WC run on SrMnGe (space group P4/nmm) finished: density of states within about 0.2 eV of the Fermi energy = 0.675 states/eV per atom, spin polarisation in the vicinity of the Fermi level = -28.89 %, largest single-site spin moment (m_max) = 2.211 μ_B; vs lab value: ordered moment 3.29 μB (powder, for Mn, neutron diffraction)
WC run on Pb2FeO2F2 (space group I4/mmm) finished: density of states within about 0.2 eV of the Fermi energy = 0.308 states/eV per atom, spin polarisation in the vicinity of the Fermi level = -76.10 %, largest single-site spin moment (m_max) = 3.035 μ_B
optB88-vdW+U run on corundum V2O3 (space group R-3c), -2% biaxial strain in the (10-10) plane finished: density of states within about 0.2 eV of the Fermi energy = 0.180 states/eV per atom, spin polarisation in the vicinity of the Fermi level = 100 %, largest single-site spin moment (m_max) = 1.924 μ_B; vs lab value: unstrained V2O3 (R-3c): ordered moment 1.2 μB (for V)
DFT-LDA run on tetragonal Au1 Hf4 Ir1 (space group P4/mmm, #123), +1% uniaxial strain along [001] finished: density of states within about 0.2 eV of the Fermi energy = 0.506 states/eV per atom, strain energy = 0.572 meV atom⁻¹, uniaxial normal stress (compression negative) = 1.075 GPa
optB86b-vdW run on trigonal Hf1 Ru3 Ta1 Ti1 (space group P3m1, #156), on the lattice of TiTaNbRu3 finished: density of states within about 0.2 eV of the Fermi energy = 0.633 states/eV per atom
WC run on orthorhombic Au1 Sn1 (space group Fddd, #70) finished: density of states within about 0.2 eV of the Fermi energy = 0.465 states/eV per atom, relative energy vs. the P63/mmc polymorph = 25.29 meV atom⁻¹
DFT (PBEsol) run on orthorhombic Cd3 Mg1 O4 (space group Pmmm, #47) finished: density of states within about 0.2 eV of the Fermi energy = 0.085 states/eV per atom
DFT (r2SCAN) run on rhombohedral La1 Lu1 O2 (space group R-3m, #166) finished: density of states within about 0.2 eV of the Fermi energy = 0.185 states/eV per atom, directionally averaged bare plasma frequency = 3.225 eV, intraband plasma energy for polarisation parallel to the basal plane = 3.800 eV, c-axis Drude plasma frequency = 1.525 eV, bulk resistivity × MFP, directional mean = 30.48 10⁻¹⁶ Ω m², ρλ figure of merit for basal-plane transport = 22.03 10⁻¹⁶ Ω m²
v2-sregTM run on Nb4Se3S (space group P-6m2) (remark: doubtful: the average over energy may be far from the value at the Fermi level itself, and can even change the other way) finished: density of states within about 0.2 eV of the Fermi energy = 0.529 states/eV per atom
DFT (r2SCAN) run on orthorhombic B4 V3 (space group Immm, #71), +2% uniaxial strain along [100], other dimensions held finished: density of states within about 0.2 eV of the Fermi energy = 0.389 states/eV per atom, strain energy = 6.762 meV atom⁻¹, uniaxial normal stress (compression negative) = 12.61 GPa
DFT-LDA run on hexagonal Al3 Ir2 Ni1 Ti3 (space group P-62m, #189), +4.5% biaxial strain in the (0001) plane, other dimensions held finished: density of states within about 0.2 eV of the Fermi energy = 0.518 states/eV per atom, strain energy = 73.61 meV atom⁻¹, average in-plane stress (σxx + σyy)/2 (tensile > 0) = 16.59 GPa
DFT-LDA run on tetragonal Au1 Pt2 Ru1 (space group P4/mmm, #123) finished: density of states within about 0.2 eV of the Fermi energy = 1.125 states/eV per atom, Fermi velocity averaged over the Fermi surface = 3.422 10⁵ m/s
r2SCAN+rVV10 run on tetragonal Al4 Pd5 Zn1 (space group P4/mmm, #123) finished: density of states within about 0.2 eV of the Fermi energy = 0.308 states/eV per atom
DFT (PBEsol) run on tetragonal Cd1 Ir1 Rh1 Ti1 (space group I-4m2, #119), on the lattice of TiIrRhIn finished: density of states within about 0.2 eV of the Fermi energy = 0.457 states/eV per atom, Fermi velocity averaged over the Fermi surface = 5.418 10⁵ m/s
hybrid DFT (HSE06) run on tetragonal B2 Co2 La1 (space group I4/mmm, #139), -3% biaxial strain in the (001) plane finished: density of states within about 0.2 eV of the Fermi energy = 0.318 states/eV per atom, strain energy = 26.85 meV atom⁻¹, average in-plane stress (σxx + σyy)/2 (tensile > 0) = -11.28 GPa
hybrid DFT (HSE06) run on trigonal Ca2 Dy1 S3 (space group P-3m1, #164) finished: density of states within about 0.2 eV of the Fermi energy = 0.599 states/eV per atom, spin polarisation in the vicinity of the Fermi level = -86.52 %, largest single-site spin moment (m_max) = 4.146 μ_B
DFT (r2SCAN) run on hexagonal Co1 Ru1 Ta1 (space group P6_3/mmc, #194), +3% uniaxial strain along [0001], other dimensions held finished: density of states within about 0.2 eV of the Fermi energy = 0.602 states/eV per atom, strain energy = 16.91 meV atom⁻¹, uniaxial normal stress (compression negative) = 12.76 GPa
DFT (PBEsol) run on rhombohedral Hg1 Te2 Zr1 (space group R-3m, #166) finished: density of states within about 0.2 eV of the Fermi energy = 0.289 states/eV per atom, Fermi velocity averaged over the Fermi surface = 5.530 10⁵ m/s, Voigt–Reuss–Hill shear modulus = 16.89 GPa, Young's modulus E in the Hill approximation = 42.27 GPa, single-crystal elastic constant C11 = 66.33 GPa, single-crystal elastic constant C12 = 14.86 GPa
hybrid DFT (HSE06) run on SrCuIn2Ge (space group I4mm) finished: density of states within about 0.2 eV of the Fermi energy = 0.194 states/eV per atom
hybrid DFT (HSE06) run on TiNbTaN3 (space group Cm) finished: density of states within about 0.2 eV of the Fermi energy = 0.454 states/eV per atom
BEEF-vdW run on orthorhombic C4 Mo1 W3 (space group Pmm2, #25) finished: density of states within about 0.2 eV of the Fermi energy = 0.172 states/eV per atom
DFT-LDA run on Pt6SiGe3 (space group C2/m), +1.6% uniaxial strain along [100] finished: density of states within about 0.2 eV of the Fermi energy = 0.382 states/eV per atom, strain energy = 1.702 meV atom⁻¹, uniaxial normal stress (compression negative) = 2.162 GPa
LDA (VWN) run on hexagonal Mo1 Ni1 Ru1 (space group P-6m2, #187), on the lattice of MoNiCu finished: density of states within about 0.2 eV of the Fermi energy = 1.444 states/eV per atom, Fermi velocity averaged over the Fermi surface = 3.002 10⁵ m/s, largest single-site spin moment (m_max) = 0.000 μ_B
vdW-DF-cx run on tetragonal Ge1 Ta1 Y1 (space group P4/nmm, #129) finished: density of states within about 0.2 eV of the Fermi energy = 0.978 states/eV per atom
HSEsol run on YPdGa6 (space group P4/mmm) (remark: doubtful) finished: density of states within about 0.2 eV of the Fermi energy = 0.245 states/eV per atom
hybrid DFT (HSE06) run on hexagonal Hg3 Pt2 Sr1 (space group P6/mmm, #191), +1.12% shear strain between [0001] and [11-20] finished: density of states within about 0.2 eV of the Fermi energy = 0.356 states/eV per atom, strain energy = 0.332 meV atom⁻¹, σ_shear = 0.399 GPa
LDA+U run on trigonal Cr1 Ga2 Se4 (space group P-3m1, #164) finished: density of states within about 0.2 eV of the Fermi energy = 0.343 states/eV per atom, spin polarisation in the vicinity of the Fermi level = 70.73 %, largest single-site spin moment (m_max) = 3.729 μ_B
DFT-LDA run on Ti3W2Al (space group P4/mmm) finished: density of states within about 0.2 eV of the Fermi energy = 0.959 states/eV per atom
TM run on tetragonal Ca4 In1 (space group I4/m, #87) (remark: doubtful) finished: density of states within about 0.2 eV of the Fermi energy = 0.907 states/eV per atom
optB86b-vdW run on orthorhombic Mn1 Ni5 (space group Cmmm, #65), +1.12% shear strain between [100] and [010] finished: density of states within about 0.2 eV of the Fermi energy = 1.175 states/eV per atom, spin polarisation in the vicinity of the Fermi level = -28.88 %, largest single-site spin moment (m_max) = 3.163 μ_B
DFT (r2SCAN) run on LaIrAsO (space group P4/nmm) finished: density of states within about 0.2 eV of the Fermi energy = 0.286 states/eV per atom
DFT (r2SCAN) run on rhombohedral Cu5 Ge1 (space group R32, #155), +2.4% biaxial strain in the (0001) plane, other dimensions held finished: density of states within about 0.2 eV of the Fermi energy = 0.295 states/eV per atom, strain energy = 13.92 meV atom⁻¹, average in-plane stress (σxx + σyy)/2 (tensile > 0) = 7.164 GPa